First-principles data

DFT (PBEsol) predicts that α-MnSO4 (ferromagnetic configuration) has a cell volume per atom of 12.0 Å³/atom. In experiments on MnSO4 (Cmcm), the volume is 12.09 Å³/atom (diffraction).
PBE+D3(BJ) predicts that ordered Mg0.5Zn0.5O (Pmmn, No. 59) (+1% (010) biaxial strain) has a calculated bandgap of 2.34 eV. Measurements on Mg0.5Zn0.5O (alloy) find a band gap of 4.5 eV (film).
DFT (r2SCAN) predicts that TiMg2SiO6 (R3, No. 146) (under uniaxial strain of +3% in the [0001] direction, other dimensions fixed) (remark: doubtful: it includes the strain energy of another functional's geometry) has a ΔE vs. the undeformed cell of 16.98 meV per atom.
RPBE predicts that Ta7Co6 (R-3m) has a calculated bandgap of 0.00 eV.
revPBE+D3(BJ) predicts that CuZnF3 (Cmcm) (at 16 GPa) (remark: doubtful) has a N(E) within ~0.2 eV of EF of 0.179 states/eV per atom.
DFT (PBEsol) predicts that AlGa2P3 (I-4m2, No. 119) (-0.75% (001) biaxial strain) has a cell volume per atom of 20.1 Å³/atom.
MACE-MPA-0 (machine-learned potential) predicts that MnTaB4 (R3m, No. 160) (-2% (0001) biaxial strain) has a ΔE vs. the undeformed cell of 13.04 meV per atom and a mean in-plane stress (negative in compression) of -12.28 GPa.
GFN1-xTB (tight binding) predicts that hexagonal diamond Sn (P63/mmc) has a cell volume per atom of 34.5 Å³/atom. Experimentally, Sn (I41/amd) has a volume of 27.05 Å³/atom (diffraction).
DFT (PBEsol) gives Ti2FeMnO6 (R3, No. 146) (remark: not the ground state) a cell volume per atom of 10.3 Å³/atom.
BLYP predicts that wurtzite InP (remark: doubtful: the gap is so narrow that the bands may be crossed or inverted) has a calculated minimum direct band gap of 0.075 eV. Measurements on InP (P63mc) find a band gap of 1.42 eV (nanostructure, 300 K, photoluminescence).
MACE-MPA-0 (machine-learned potential) gives BiSnMn (Fmmm, No. 69) (-2.25% (010) biaxial strain) a cell volume per atom of 21.6 Å³/atom.
DFT (PBE) predicts that SnHgLiSb2 (P-4m2, No. 115) has a calculated bandgap of 0.00 eV.
revPBE predicts that Hf3ZrC3N (Pmmm) (remark: doubtful: it includes the strain energy of another functional's geometry) has an enthalpy of formation of -1.17 eV atom⁻¹.
DFT (PBEsol) gives In4YN5 (I4/m, No. 87) a calculated minimum direct band gap of 0.839 eV.
SevenNet-0 (machine-learned potential) predicts that In6NP5 (C222, No. 21) has a cell volume per atom of 24.3 Å³/atom.
DFT (PBE) predicts that ZnFe2LiAs2 (P4mm, No. 99) (-1% axial strain in the [001] direction) has a minimum optical phonon frequency ω_min at the Γ point (imaginary modes negative) of 117.0 cm⁻¹.
PBE0@PBE predicts that Ca6P3Br2Cl (P31m) has a calculated bandgap of 3.46 eV.
DFT (r2SCAN) predicts that MoZrN2 (P-3m1, No. 164) has an enthalpy of formation of -0.98 eV atom⁻¹.
DFT (PBEsol) predicts that NbHfN2 (P4/mmm, No. 123) has an enthalpy of formation of -1.60 eV atom⁻¹.
DFT (PBEsol) predicts that Mg3Ge (P63/m, No. 176) has a cell volume per atom of 20.4 Å³/atom.
DFT (r2SCAN) predicts that PdCo (R-3m, No. 166) has a N(E) within ~0.2 eV of EF of 1.095 states/eV per atom, a mean Fermi velocity ⟨vF⟩ of 3.643 10⁵ m/s, an electron spin polarization in an energy window around EF of -76.12 % and a maximum local spin moment of 2.119 μ_B. In the lab, PdCo (phase not stated) shows an ordered moment of 2 μB (for Co, neutron diffraction).
DFT (PBEsol) gives ScYO3 (R3c, No. 161) a minimum optical phonon frequency ω_min at the Γ point (imaginary modes negative) of 166.4 cm⁻¹.
MACE-MPA-0+D3(BJ) (machine-learned potential) gives Ti2SrBaO6 (Cm, No. 8) (-1% (001) biaxial strain) a ΔE vs. the undeformed cell of 1.424 meV per atom and a mean in-plane stress (negative in compression) of -1.295 GPa.
DFT (PBEsol) predicts that NiCu5 (P4/mmm) (-0.5% uniaxial strain along [100]) has a unit cell dimension c of 10.66 Å, a density of 9.353 g/cm^3, a nearest-neighbor distance averaged over all atoms of 2.487 Å, a smallest first-neighbour distance of nickel of 2.475 Å, a distance from nickel to the furthest atom in its first coordination sphere of 2.509 Å and a mean transverse strain ε_trans of 0.165 %.